Computed values

compound & space group & system & functional & remark & result & expt. \\
\hline
HfZrCo₂B₆ & C2/m, no. 12 & on the lattice of HfTiCo2B6 & PBEsol & - & DOS near EF (about ±0.4 eV) 0.236 states/eV per atom & - \\
TaPb2 & Fddd & on the lattice of TaSn2 & PBEsol & - & DOS near EF (about ±0.4 eV) 0.496 states/eV per atom & - \\
MgIr₂Ga₂ & P4/mbm, no. 127 & at 6 GPa & LDA & - & average volume per atom 14.3 Å^3/atom & - \\
NpAl₃ & Pm3̄m, no. 221 & - & SevenNet-0 (machine-learned potential) & not the ground state; without LO-TO splitting & ω_max(Γ) 214 cm⁻¹ & - \\
Y₃SiN & Pm3̄m, no. 221 & - & WC & - & theoretical bandgap energy 0.00 eV & - \\
hexagonal MoSi₂ & - & -3% uniaxial strain along [0001] & HSE06 & - & a-axis lattice constant 4.609 Å; unit-cell parameter c 6.352 Å; calculated density 6.485 g/cm^3; average nearest-neighbor distance 2.493 Å; shortest bond length from Mo to its first coordination sphere 2.508 Å; maximum distance from Mo to its first-shell neighbors 2.688 Å & unstrained MoSi2 (C40, hexagonal, P6222): density 6.29 g/cm³ (X-ray); unstrained MoSi2 (P6422): a = 4.64 Å \\
ZnTl₃AsSe₄ & P1, no. 1 & - & r2SCAN & - & average volume per atom 29.2 Å^3/atom & - \\
RuIr₂Co & Pmmm, no. 47 & spins up-up-down & LDA & - & magnetization M 0.00 μB/atom & - \\
Sc₂Pt₉Ga & P4/mmm, no. 123 & - & r2SCAN & - & DOS near EF (about ±0.4 eV) 0.582 states/eV per atom; isotropic shear modulus μ (Hill approximation) 90.58 GPa; VRH Young's modulus 239.7 GPa; C11 316.9 GPa; C12 180.2 GPa; C13 180.5 GPa & - \\
MgNb₂B₆ & P6/mmm, no. 191 & - & PET-MAD-S 1.6 (machine-learned potential) & without LO-TO splitting & ω_max(Γ) 781 cm⁻¹ & - \\
Sr₃MnN₃ & P6₃/m, no. 176 & spins alternating (0001) planes & mBEEF & - & magnetization M 0.00 μB/atom & - \\
Cd₂LaRh & Cmcm, no. 63 & - & HSE06 & - & theoretical bandgap energy 0.00 eV & - \\